First-principles data

With PBEsol+SOC, we obtain for Na2MnSnI6 (R3) a maximum local spin moment of 4.347 Bohr magnetons and a largest absolute orbital contribution to an atom's magnetic moment of 0.028 Bohr magnetons.

Calculations on Y5B (R-3m) with r2SCAN yield a lowest zone-centre optic mode frequency (negative when imaginary) of 29.82 cm^-1.

Calculations on Sn2PbSi (P3m1) (lattice fixed to that of Sn2GeSi) with HSE06 yield a calculated bandgap energy of 0.00 eV.

With HSEsol, we obtain for TiTaVRh (F-43m) a calculated bandgap energy of 0.00 eV.

With HSE06, we obtain for chalcopyrite BeSiN2 a volumetric mass density of 3.269 g/cc, an average distance from each atom to its closest neighbor of 1.745 Å, a unit-cell parameter a of 4.041 Å, a length of lattice vector c of 8.104 Å and a mean Be-site bond distance (CN = 4) of 1.763 Å. In experiments on BeSiN2 (wurtzite, P63mc), the density is 3.24 g/cm³ (X-ray density).

With EAM (force field), we obtain for TaMo2Cu6Al3 (Cmmm) (remark: doubtful: it relaxed to a cell whose proportions differ from the given one's by over 8%) a Hill-averaged shear modulus GH of 36.05 GPa, an aggregate Young's modulus Y (VRH) of 97.49 GPa, a largest normal-mode wavenumber at the simulation cell's Brillouin-zone center of 269.4 cm^-1, a Poisson's ratio (Hill) of 0.352, a longitudinal sound speed in the polycrystalline material of 4.415 km s⁻¹ and a speed of sound (shear waves, polycrystal) of 2.109 km s⁻¹.

With PET-MAD-S 1.6 (machine-learned potential), we obtain for CaAgZn2 (R3m) a Hill-averaged shear modulus GH of 21.15 GPa, an aggregate Young's modulus Y (VRH) of 54.26 GPa, an elastic tensor component C11 of 100.7 GPa, an elastic tensor component C12 of 37.46 GPa, an elastic tensor component C13 of 22.19 GPa and an elastic tensor component C33 of 45.55 GPa.

With r2SCAN, we obtain for Zn3Hg2Te5 (R3m) (remark: without LO-TO splitting) a maximum zone-center phonon frequency (no LO-TO splitting) of 190 cm^-1.

With HSE06, we obtain for B4PAsSb2 (R3m) (-0.5% uniaxial strain parallel to [11-20]) a calculated direct gap Eg,dir of 2.026 eV, an elastic strain energy of 0.317 meV atom⁻¹ and a uniaxial stress (tension positive) of -1.355 GPa.

Calculations on CdMg2S2Se (Cmc21) with r2SCAN yield a hole effective mass (harmonic mean over directions) of 0.694 m_0.

Calculations on ThNF (R-3m) ((0001) in-plane biaxial strain of +1.5%) with r2SCAN (remark: without LO-TO splitting) yield a maximum zone-center phonon frequency (no LO-TO splitting) of 567 cm^-1.

With PBEsol, we obtain for Al5N3As2 (Cm) an average volume per atom of 14.3 Å³/atom.

With PET-OMAD-S (machine-learned potential), we obtain for Cd2AgAlTe4 (I-42m) (remark: without LO-TO splitting) a maximum zone-center phonon frequency (no LO-TO splitting) of 299 cm^-1.

With Stillinger-Weber (force field), we obtain for Cd3Hg2Se5 (I-4m2) (+1% uniaxial strain parallel to [100]) an elastic strain energy of 0.597 meV atom⁻¹ and a uniaxial stress (tension positive) of 0.685 GPa.

Calculations on IrGe (P4/nmm) with HSE06 yield a lowest zone-centre optic mode frequency (negative when imaginary) of 70.68 cm^-1.

Calculations on AgHfZn4 (P6/mmm) (on the lattice of MgHfZn4) with r2SCAN yield a density of states within about 0.2 eV of the Fermi energy of 0.379 states/eV per atom, a direction-averaged ωp of 5.689 eV, a free-carrier plasma energy in the ab plane of 5.144 eV, a ħω_p,c of 6.646 eV, a ρ0λ averaged over transport directions of 11.84 10⁻¹⁶ Ω m² and a (ρλ)_ab of 13.83 10⁻¹⁶ Ω m².

Calculations on AgZnInSe3 (P1) with HSE06 yield a calculated bandgap energy of 0.94 eV.

Calculations on AgAu3SnSb (Pmm2) with PBEsol yield an average volume per atom of 20.0 Å³/atom.

Calculations on HfTi3C4 (Pm-3m) with rSCAN yield an average volume per atom of 10.7 Å³/atom.

Calculations on Sr2SiO4 (Fddd) with PBE0+SOC yield a calculated bandgap energy of 6.41 eV.

Calculations on NaLaOsH6 (F-43m) with r2SCAN yield a CBM effective mass of 0.81 m_0.

Calculations on CsPbBiI6 (P312) with r2SCAN+D3(BJ) (remark: doubtful: it includes the strain energy of another functional's geometry) yield a formation enthalpy of -1.11 eV atom⁻¹.

With r2SCAN, we obtain for NaBrF2 (P63/mmc) (-1% uniaxial strain parallel to [0001]) an elastic strain energy of 0.317 meV atom⁻¹ and a uniaxial stress (tension positive) of -0.554 GPa.

Calculations on cubic CaSiO3 perovskite (Pm-3m) with AFQMC yield an E_coh of 6.092 eV atom⁻¹.

With SevenNet-l3i5 (machine-learned potential), we obtain for K3Na2AgTe3 (Amm2) (remark: doubtful: the cell and its end members may not have kept one structure) an energy relative to the composition-weighted average of KNaTe and KAgTe in their P-62m forms of 3.887 meV atom⁻¹.

Calculations on Zn2STe (I-42d) with r2SCAN yield an average ε∞ of 6.775, a static refractive index n(0) averaged over directions of 2.603 and an extraordinary minus ordinary refractive index of 0.019.

With r2SCAN+D3(BJ), we obtain for Pt3TeS2Se3 (P3m1) an average volume per atom of 20.9 Å³/atom.

Calculations on ScGa3Al4N8 (P3m1) with PBEsol yield a Debye temperature from elastic constants of 675.6 K.

Calculations on VGaF6 (R-3) ((0001) in-plane biaxial strain of +2.25%) with HSE12s yield a maximum local spin moment of 1.679 Bohr magnetons, an elastic strain energy of 1.541 meV atom⁻¹ and a mean biaxial stress (tension positive) of 0.862 GPa.

Calculations on GeBi2Te4 (R-3m) (+0.75% uniaxial strain parallel to [1-100]) with r2SCAN+rVV10 (remark: without LO-TO splitting) yield a maximum zone-center phonon frequency (no LO-TO splitting) of 152 cm^-1. When unstrained GeBi2Te4 (R-3m) is measured, the highest zone-centre phonon is 152 cm⁻¹ (single crystal, 300 K, Raman scattering).

With r2SCAN, we obtain for Rh (P63/mmc) (-1% biaxial strain in the (0001) plane) a perpendicular strain ε⊥ along the (0001) normal of 0.634 %.

Calculations on Ca4La4IrRu (I4/mmm) (+1% biaxial strain in the (001) plane) with PET-OMat-S (machine-learned potential) yield a lowest zone-centre optic mode frequency (negative when imaginary) of -34.30 cm^-1.